First-principles data

We ran r2SCAN on SrMnHgGa₂ in P4/mmm and found that its ΔHf is -0.2 eV atom⁻¹.
When C15H10O2 (P-1) at ambient pressure is measured, the volume is 9.78 Å³/atom (296 K, diffraction). When C₁₅H₁₀O₂ in P-1 (pressure: 1 GPa) is calculated with HSE06+D3(BJ), the volume is 9 Å^3/atom.
We ran PBEsol on Cd6Au in R-3 and found that its lowest ω_opt(Γ) (< 0 if imaginary) is 38.43 1/cm.
We ran r2SCAN on FeAg₂ in Pnma and found that its magnetization M is 1.0 Bohr magnetons per atom.